Calculations on Mn₂Na₇KO₆ (C2/m, No. 12) with PBE+U yield a mean atomic volume of 17.0 Å3/atom.
With SevenNet-0+D3(BJ) (machine-learned potential), we obtain for LiAgO (C2/c) (at 2.5 GPa) a mean atomic volume of 12.5 Å3/atom.
With MACE-MPA-0 (machine-learned potential), we obtain for SrGaAl2As (P3m1) a mean atomic volume of 23.9 Å3/atom.
With rSCAN, we obtain for iron sesquisulfide (R3̄c, No. 167) a mean atomic volume of 13.7 Å3/atom.
With DFT-PBE, we obtain for ordered Cd₀.₅Zn₀.₅S (P4̄m2, No. 115) a mean atomic volume of 23.0 Å3/atom.
Calculations on ordered In₀.₅Al₀.₅N (R3m, No. 160) (at 3 GPa) with PET-OMat-S (machine-learned potential) yield a mean atomic volume of 13.0 Å3/atom.
Calculations on SbScSeTe₂ (R3m, No. 160) with PBE+D3(BJ) yield a mean atomic volume of 27.7 Å3/atom.
Calculations on chalcopyrite silver gallium diselenide (I4̄2d, No. 122) with PBEsol+D3(BJ) yield a mean atomic volume of 23.7 Å3/atom. In the lab, AgGaSe2 (I-42d) shows a volume of 24.42 Å³/atom (diffraction).
With PET-OMat-S (machine-learned potential), we obtain for GaInPSb (Cm, No. 8) (-0.8% uniaxial strain along [001]) a mean atomic volume of 27.9 Å3/atom.
With PET-OMAD-S (machine-learned potential), we obtain for In₅AuSe₈ (F4̄3m, No. 216) a mean atomic volume of 25.9 Å3/atom.
Calculations on MoW₂S₃Se₃ (Cm, No. 8) (-1.6% biaxial strain in the (001) plane) with GFN1-xTB (tight binding) yield a mean atomic volume of 17.5 Å3/atom.
Calculations on Ga₃PSb₂ (P3m1, No. 156) with DFT (LDA) yield a mean atomic volume of 25.4 Å3/atom.
Calculations on ZrHfS₃O (Imma, No. 74) (Imm2 order with 36% unlike pairs) with MACE-MPA-0 (machine-learned potential) yield a mean atomic volume of 19.7 Å3/atom.
Calculations on TiSi₃C₄ (P3m1, No. 156) (-4.5% uniaxial strain along [11-20]) with PET-OMAD-S (machine-learned potential) yield a mean atomic volume of 10.7 Å3/atom.
Calculations on TaRuN2 (P-6) with DFT-PBEsol yield a mean atomic volume of 10.8 Å3/atom.
With DFT-PBE, we obtain for MgZnO2 (Pmn21) a mean atomic volume of 12.4 Å3/atom.
Calculations on Ti₃PtSi₄ (Amm2, No. 38) with DFT-PBEsol yield a mean atomic volume of 14.3 Å3/atom.
With DFT-PBEsol, we obtain for NiMoSi (P-62m) (at 3 GPa) a mean atomic volume of 12.7 Å3/atom.
With DFT-r2SCAN, we obtain for Al₄CoRh₂Ru (P4mm, No. 99) a mean atomic volume of 12.8 Å3/atom.
Calculations on SnSiGe (Cm, No. 8) (-0.8% biaxial strain in the (100) plane) with DFT-PBE yield a mean atomic volume of 26.0 Å3/atom.
With PET-MAD-S 1.6 (machine-learned potential), we obtain for ordered Zr₀.₅Ti₀.₅S₂ (P4̄m2, No. 115) a mean atomic volume of 20.0 Å3/atom.
Calculations on MoTa (Cmmm, No. 65) with rSCAN yield a mean atomic volume of 16.7 Å3/atom.
With DFT (LDA), we obtain for copper antimony ditelluride (R3m, No. 160) a mean atomic volume of 30.4 Å3/atom.
With DFT-PBE, we obtain for NiCo₂Si₆ (I4/mmm, No. 139) a mean atomic volume of 13.0 Å3/atom.
With PET-MAD-S 1.6 (machine-learned potential), we obtain for CsCl-type ScMg (+2% uniaxial strain along [110]) a mean atomic volume of 23.6 Å3/atom.
Calculations on InTeI (P21/c) with PBE+D3(BJ) yield a mean atomic volume of 35.0 Å3/atom. Experimentally, it has a volume of 38.96 Å³/atom (diffraction).
Calculations on cadmium(II) chloride (P3̄m1, No. 164) with PBE+D3(BJ) yield a mean atomic volume of 24.9 Å3/atom. As measured, CdCl2 (R-3m) has a volume of 24.94 Å³/atom (diffraction).
Calculations on Cu₂Mg₃P₂S (P4/mmm, No. 123) with PET-OMAD-S (machine-learned potential) yield a mean atomic volume of 15.7 Å3/atom.
Calculations on TaMoS₄ (P6̄m2, No. 187) with rev-vdW-DF2 yield a mean atomic volume of 18.6 Å3/atom.
With DFT-PBEsol, we obtain for Ba3Au2O6 (I4/mmm) a mean atomic volume of 16.5 Å3/atom.
Calculations on Bi₂Mg₂Ca (P3̄m1, No. 164) (-4.5% uniaxial strain along [11-20]) with DFT-PBEsol yield a mean atomic volume of 28.9 Å3/atom. Experimentally, unstrained Bi2Mg2Ca (P-3m1) has a volume of 29.76 Å³/atom (diffraction).
Calculations on ordered Sn₀.₆₂₅Ge₀.₃₇₅ (P4̄3m, No. 215) with DFT-PBE yield a mean atomic volume of 31.8 Å3/atom.